First-principles data

| formula | symmetry | expt. | functional | result |
|---|---|---|---|---|
| WCaBa2O6 | No. 225 | - | r²SCAN | Ba 5p PDOS per atom integrated over occupied states 5.9; barycentre of the filled part of the Ba 5p band referenced to the valence band edge E_v -10.82 eV; W 5d PDOS per atom integrated over occupied states 3.1; barycentre of the filled part of the W 5d band referenced to the valence band edge E_v -3.86 eV; O 2p PDOS per atom integrated over occupied states 5.1; barycentre of the filled part of the O 2p band referenced to the valence band edge E_v -1.82 eV |
| SnMnBaS4 | No. 43 | - | r2SCAN+rVV10 | b-axis hole effective mass 6.9 m_e; c-axis hole effective mass 8.1 m_e |
| SrEuZn2O2S2 | P3m1 | - | r²SCAN | spin polarisation of the current 10 % |
| C18H28Cl4N4O10S2Zn | No. 2 | - | r2SCAN+rVV10 | Zn–O nearest-neighbor distance 2.05 Å |
| Ti3SbTe3 | No. 176 | - | HSE06 | calculated bandgap 0.00 eV |
| VNd7O4Se8 | No. 55 | - | r²SCAN | conduction-band effective mass 16.00 m_e |
| C3H8ON2 | No. 18 | - | r2SCAN+rVV10 | b-axis hole effective mass 3.3 m_e; c-axis hole effective mass 14 m_e; m*_h,a 15 m_e |
| Ga4Rh4Ca3 | No. 217 | - | r²SCAN | R at λ = 450 nm 48 %; R at λ = 550 nm 51 %; R at λ = 633 nm 60 %; R at λ = 650 nm 59 % |
| Sc4SbTe3 | No. 65 | - | r2SCAN+rVV10 | interband imaginary permittivity ε″ at 3 eV 7.1; interband imaginary permittivity ε″ at 5 eV 8.2 |
| SnRhY2 | No. 123 | - | r²SCAN | R at λ = 450 nm 48 %; R at λ = 550 nm 53 %; R at λ = 633 nm 55 %; R at λ = 650 nm 54 % |
| Ba2Zn4Al3Sn | P-4m2 | - | r²SCAN | Fermi-level DOS projected onto Ba 5d orbitals (per eV per Ba atom) 0.57; Fermi-level DOS projected onto Zn 3d orbitals (per eV per Zn atom) 0.013; Fermi-level DOS projected onto Al 3p orbitals (per eV per Al atom) 0.56; Fermi-level DOS projected onto Sn 5s orbitals (per eV per Sn atom) 0.049; Fermi-level DOS projected onto Sn 5p orbitals (per eV per Sn atom) 0.37 |
| CrIn2Br8 | No. 12 | - | r2SCAN+U+rVV10 | m*_h,a 3.6 m_e; b-axis hole effective mass 15 m_e |
| CaMnO4B | No. 62 | - | r2SCAN+U | elastic stiffness C44 107 GPa; elastic stiffness C55 61.9 GPa; elastic stiffness C66 28.8 GPa |
| HgFr4P2 | No. 166 | - | r2SCAN+rVV10 | m_h* (ab plane) 1.1 m_e; c-axis hole effective mass 1.1 m_e |
| Au2SnBi | Pm | - | r²SCAN | Fermi-level DOS including spin-orbit effects 0.43 per eV per atom |
| Os2NaK3O9 | No. 194 | - | r²SCAN | K 3p PDOS per atom integrated over occupied states 6.0; occupied K 3p band centre relative to E_F -13.37 eV; Os 5d PDOS per atom integrated over occupied states 4.8; occupied Os 5d band centre relative to E_F -6.76 eV; O 2p PDOS per atom integrated over occupied states 4.8; occupied O 2p band centre relative to E_F -4.10 eV |
| AlGa3Y3 | No. 12 | - | r²SCAN | plasma energy 2.21 eV; v_F,rms 3.29 ×10⁵ m/s; resistivity–mean free path product (ρλ) 35.9 ×10⁻¹⁶ Ω m²; smallest intraband plasma frequency 1.99 eV; largest intraband plasma frequency 2.33 eV; product of resistivity and electron mean free path along the most favourable axis 32.2 ×10⁻¹⁶ Ω m² |
| Co6Hf3P5 | No. 59 | - | r²SCAN | saturation magnetic polarisation J_s 0.049 T; DOS spin polarization at E_F 20 % |
| AgSr2Si2 | No. 12 | - | r²SCAN | dip position in the reflection spectrum 580 nm; reflectivity at the bottom of the spectral dip 36 % |
| Sn2Yb2O7 | No. 227 | bulk modulus = 192.2 GPa (powder, ultrasonic resonance) | r²SCAN | compression modulus 186 GPa |
| Mg6PdZn5 | P2/m | - | r²SCAN | V_zz at the Pd nucleus 1.37 ×10²¹ V/m²; EFG asymmetry parameter η at the Pd site 0.93; size of the Pd NMR quadrupolar coupling C_Q 21.9 MHz; highest NQR transition frequency for Pd 5.87 MHz |
| Ba5Pt5Zn2 | C2/m | - | r²SCAN | plasma energy 2.09 eV; v_F,rms 4.39 ×10⁵ m/s; resistivity–mean free path product (ρλ) 51.2 ×10⁻¹⁶ Ω m²; smallest intraband plasma frequency 1.62 eV; largest intraband plasma frequency 2.55 eV; product of resistivity and electron mean free path along the most favourable axis 34.0 ×10⁻¹⁶ Ω m² |
| IrBi7Br12 | No. 166 | - | r2SCAN+rVV10 | Bi–Ir nearest-neighbor distance 2.69 Å; Bi–Br nearest-neighbor distance 2.88 Å |
| NiCuLa2O6 | No. 2 | - | r2SCAN+U | Ni–O nearest-neighbor distance 1.90 Å; Cu–O nearest-neighbor distance 1.94 Å; La–O nearest-neighbor distance 2.42 Å |
| WFr3F8 | No. 121 | - | r2SCAN+U shifted to the HSE06 gap | optical absorption edge at 1 μm⁻¹ (direct transitions only) 6.55 eV; calculated blueshift of the absorption onset from the bandgap 3.22 eV; optical absorption edge at 10 μm⁻¹ (direct transitions only) 7.16 eV; direct absorption coefficient at 589 nm 0.00 per μm; ideal solar cell efficiency for a 0.5 μm thick absorber with direct absorption only 0.0 % |
| SnSc2 | No. 62 | - | r²SCAN | average Bader volume of Sc 15.0 Å³; average Bader volume of Sn 38.9 Å³ |
| PtV6Si | No. 200 | - | r²SCAN | R at λ = 450 nm 62 %; R at λ = 550 nm 66 %; R at λ = 633 nm 71 %; R at λ = 650 nm 71 % |
| BiCa3I3 | No. 221 | - | r2SCAN+rVV10 | energy separation between the two highest valence bands 0.00 eV |
| V4CaS8 | No. 8 | - | r²SCAN | Curie temperature (Tc) 250 K; molecular-field ordering temperature 782 K; asymptotic Curie temperature 720 K; spin wave (SW) bandwidth W_SW 482 meV; spin-wave stiffness constant D 139 meV Å²; A_ex 1.2 pJ/m |
| Rh3Ho2Ge5 | No. 72 | - | r²SCAN | interband imaginary permittivity ε″ at 0.5 eV 64; interband imaginary permittivity ε″ at 0.75 eV 35; interband imaginary permittivity ε″ at 1 eV 25; interband imaginary permittivity ε″ at 1.25 eV 23; interband imaginary permittivity ε″ at 1.5 eV 18; interband imaginary permittivity ε″ at 2 eV 15 |
| Zn3Nb3Ti2 | No. 47 | - | r²SCAN | compression modulus 139 GPa |
| Zr3Br4Cl2 | No. 156 | - | r2SCAN+rVV10 | Zr–Cl nearest-neighbor distance 2.62 Å; Zr–Br nearest-neighbor distance 2.73 Å |